Computed values

At the PBEsol level, Ag2CuTaTe4 (P-42m) (at 3 GPa) shows a frequency of the lowest Γ-point optical mode (negative values denote imaginary frequencies) of 36.55 cm^-1, a mean high-frequency relative permittivity of 9.803 and an orientationally averaged refractive index in the long-wavelength limit of 3.131. At the PET-OMat-S+D3(BJ) (machine-learned potential) level, spinel Hf3N4 shows a mean atomic volume of 13.1 A^3/atom. Experiment gives Hf3N4 (I-43d) a volume of 10.75 Å³/atom (diffraction). According to PET-MAD-S 1.6 (machine-learned potential), φ-AgIn2 (I4/mcm) (at 1 GPa) (remark: without LO-TO splitting) has a highest Γ-point phonon frequency of 175 cm^-1. According to HSE12s, WMo2C3 (Amm2) has a density of states within about 0.2 eV of the Fermi energy of 0.145 states/eV per atom. According to DD-RSH-CAM, Rb4SeTe (R-3m, rhombohedral) (ε_biax = -3.6% in the (11-20) plane) has a theoretical Eg (direct) of 3.892 eV. According to r2SCAN, Ca5TeSe4 (Immm, orthorhombic) (pressurized to 1.5 GPa) (remark: without LO-TO splitting) has a highest Γ-point phonon frequency of 250 cm^-1. According to r2SCAN+rVV10, BaSnN2 (P4/nmm) has an E_form of -0.45 eV per atom. At the r2SCAN+D3(BJ) level, In4S4TeSe (Imm2, orthorhombic) (+4.5% shear, axes [010] and [001]) shows a theoretical Eg (direct) of 1.973 eV. At the LDA level, SnPbGe2Si8 (P1, triclinic) (ε_biax = -1.2% in the (010) plane) (remark: doubtful: the gap is so narrow that the bands may be crossed or inverted) shows a theoretical Eg (direct) of 0.397 eV. At the HSE06 level, In3AlAs2Sb2 (Cmm2) (+0.5% uniaxial strain along [010]) shows a theoretical band gap Eg of 0.50 eV. At the WC level, TiZrGe2As2 (P4mm, tetragonal) shows a mean atomic volume of 17.4 A^3/atom. At the WC level, L12 VCo3 shows a mean atomic volume of 10.5 A^3/atom. Experiment gives VCo3 (P6/mmm) a volume of 11.21 Å³/atom (diffraction). At the SevenNet-l3i5 (machine-learned potential) level, MnAl2S2Se2 (P1, triclinic) shows a B0 of 38 GPa. At the HSE06 level, Ba2Ca2SiGeO8 (Pm, monoclinic) shows a theoretical Eg (direct) of 5.781 eV. At the PBEsol level, KAgMgS2 (P2/c, monoclinic) shows a theoretical band gap Eg of 2.34 eV. According to PBEsol+D3(BJ)-ATM, Ca3PBr3 (Pm-3m, cubic) (remark: without LO-TO splitting) has a highest Γ-point phonon frequency of 243 cm^-1.